Calculated properties

- Mg5STe4 (R3m): DFT-r2SCAN volume 31.4 Å^3/atom
- O$_{8}$PbSi$_{2}$Sn (P2/m, #10): PBE0 calculated bandgap 3.30 eV
- ordered BaZn$_{0.5}$Cd$_{1.5}$Ge$_{2}$ (C222, #21): PET-MAD-S 1.6 (machine-learned potential) volume 24.2 Å^3/atom
- GeO$_{8}$TiZr$_{2}$ (Cmm2, #35): DFT-HSE06 calculated smallest valence-to-conduction band gap at the same k-point 3.853 eV
- CaAuZn2Si (I4mm), -3.6% uniaxial strain along [100], other dimensions held: DFT-HSE06 calculated bandgap 0.00 eV
- GeNbPd (P$\bar{6}$2m, #189): DFT-PBEsol (remark: doubtful) phonon contribution to the basal-plane electrical resistivity at 300 K 294.8 μΩ cm, c-axis electron-phonon resistivity at 300 K 157.2 μΩ cm, EPC constant λ 1.316, average distance an electron travels between collisions at 300 K 0.972 nm
- Al$_{2}$Au$_{2}$BaMg (P$\bar{3}$m1, #164): DFT-PBEsol (remark: doubtful) c-axis Drude plasma frequency 1.173 eV, c-axis resistivity–mean free path product 219.7 10⁻¹⁶ Ω m²
- BiO$_{12}$Y$_{6}$ (R$\bar{3}$, #148), -2.4% uniaxial strain along [0001]: DFT-r2SCAN cell parameter a 9.975 Å, unit-cell edge length c 9.117 Å, mass density 5.925 g/cc, average nearest-neighbor distance 2.177 Å, shortest Bi–neighbor distance in the first coordination shell 2.100 Å, longest center-to-vertex distance in the Bi coordination polyhedron 2.100 Å
- Ta2Ge (I4/mmm): DFT-r2SCAN mass density 14.16 g/cc, average nearest-neighbor distance 2.815 Å, cell parameter a 3.424 Å, unit-cell edge length c 8.695 Å, mean Ge-site bond distance (CN = 10) 2.834 Å
- AsCu$_{2}$LaP (I4mm, #107): rev-vdW-DF2 volume 18.1 Å^3/atom
- Pt$_{5}$Ru (C2/m, #12): DFT (LDA) heat of formation 0.00 eV atom⁻¹
- BN (P-6m2): RPA@r2SCAN heat of formation -1.30 eV atom⁻¹ [observed: BN (phase not stated): formation enthalpy = -254 kJ/mol (298 K)]
- BaBrPtSr (P2$_{1}$/m, #11): r2SCAN+SOC volume 32.5 Å^3/atom
- InO$_{4}$Ta (P2$_{1}$/c, #14): DFT-PBEsol volume 12.1 Å^3/atom [observed: InO4Ta (P2/c): volume = 11.98 Å³/atom (diffraction)]
- Ti2ZnGe3 (Amm2): DFT-HSE06 Debye temperature from elastic constants 453.2 K
- Ge$_{2}$NbO$_{8}$Sc (I$\bar{4}$, #82): DFT-r2SCAN volume 10.0 Å^3/atom